Simulation summary

crystal & symmetry & system & method & remark & result & measured \\
\hline
SiSn & Cm, no. 8 & neutral O at an interstitial site, 30-atom simulation cell & AM05 & - & density of electronic states g(E) within roughly 0.4 eV on either side of the Fermi level 0.092 states/eV per atom & - \\
SnSiGe2 & R3m & (11-20) surface, 6.2 Å film, hydrogen-capped & PBE+D3 & - & electron affinity (EA) 3.38 eV & - \\
Pb$_{2}$STe & R$\bar{3}$m, no. 166 & (11$\bar{2}$0) surface plane, 8.7 Å thick film & r2SCAN & doubtful: it includes the strain energy of another functional's geometry & surface energy γ 0.26 J m⁻² & - \\
romarchite (SnO) & - & neutral Sn monovacancy, biaxial ε$_{∥}$ = +0.5% on (001), 32 atoms/cell & r2SCAN & - & density of electronic states g(E) within roughly 0.4 eV on either side of the Fermi level 0.114 states/eV per atom & - \\
LiGaAsI & R3m, no. 160 & - & LDA & - & computed max. energy gap near E$_{F}$ 0.558 eV; computed HOMO-LUMO gap 0.558 eV & - \\
NiSbS & P213 & (001) surface, 5.9 Å film & PBEsol & - & density of electronic states g(E) within roughly 0.2 eV on either side of the Fermi level 0.618 states/eV per atom & - \\
M'-YTaO$_{4}$ & - & neutral Y antisite on the Ta site, 24-atom simulation cell & PBEsol & - & average nearest-neighbor outward relaxation at the defect site 0.197 Å; largest displacement of a host atom 0.380 Å & - \\
MgSnSb2 & R3m & - & PBE & - & density of electronic states g(E) within roughly 0.4 eV on either side of the Fermi level 0.210 states/eV per atom & - \\
tetragonal TlInTe$_{2}$ & - & - & r2SCAN & - & average volume per atom 34.1 A^3/atom & volume 32.28 Å³/atom (diffraction) \\
Y$_{2}$O$_{3}$ & Pccn, no. 56 & (010) surface plane, 6.1 Å thick film & PBE & - & electron affinity (EA) 2.92 eV & Y2O3 (Ia-3): electron affinity 1.84 eV \\
SnO$_{2}$ & Pbca, no. 61 & (010) surface plane, 4.8 Å thick film & HSE03 & - & IP 9.26 eV & SnO2 (P42/mnm): ionisation energy 8.6 eV \\
TiSi & Cmmm, no. 65 & (010) surface plane, 12.3 Å thick film & PBEsol & - & density of electronic states g(E) within roughly 0.2 eV on either side of the Fermi level 0.696 states/eV per atom & - \\
LaCu$_{2}$Ge$_{2}$ & I4/mmm, no. 139 & (100) surface plane, 4.2 Å thick film & SevenNet-0 (machine-learned potential) & - & surface energy γ 0.98 J m⁻² & - \\
TiAl & C2/m, no. 12 & (010) surface plane, 4.4 Å thick film & PBE & - & density of electronic states g(E) within roughly 0.2 eV on either side of the Fermi level 0.908 states/eV per atom & - \\
Al$_{6}$P$_{2}$As$_{3}$Sb & Cm, no. 8 & - & r2SCAN & - & m$_{h}$* (harmonic average over directions) 0.330 m0 & - \\
Na$_{3}$LiI$_{4}$ & Pm$\bar{3}$m, no. 221 & - & SevenNet-0 (machine-learned potential) & doubtful: the cell and its end members may not have kept one structure & mixing energy relative to NaI and LiI in the Fm$\bar{3}$m structure 14.72 meV per atom & - \\
Sb$_{2}$Te$_{3}$ & R$\bar{3}$m, no. 166 & two-dimensional crystal, thickness 1 layer & r2SCAN & - & electron affinity (EA) 4.05 eV & - \\
YZrB4 & Immm & - & SevenNet-0 (machine-learned potential) & - & bulk elastic modulus 194 GPa & - \\
Sc2TiSiO7 & Cm & (010) surface, 13.0 Å film & r2SCAN & - & computed band gap 4.27 eV & - \\
Sn$_{2}$GeSeTe$_{2}$ & P3m1, no. 156 & - & PBE & - & average volume per atom 30.0 A^3/atom & - \\
InAl2Sb3 & Cm & neutral In vacancy, 30-atom cell, from the pure elements & PET-OMat-S+D3(BJ) (machine-learned potential) & - & formation enthalpy 2.24 eV & - \\
Co$_{6}$NiPtSi$_{8}$ & R3, no. 146 & - & LDA & - & density of electronic states g(E) within roughly 0.4 eV on either side of the Fermi level 0.358 states/eV per atom & - \\
BaCaSi$_{4}$ & C222$_{1}$, no. 20 & (110) surface plane, 13.0 Å thick film & WC & - & density of electronic states g(E) within roughly 0.2 eV on either side of the Fermi level 0.340 states/eV per atom & - \\
Pt$_{4}$Pd & C2/m, no. 12 & (100) surface plane, 12.0 Å thick film & PBEsol & - & surface energy γ 2.17 J m⁻² & - \\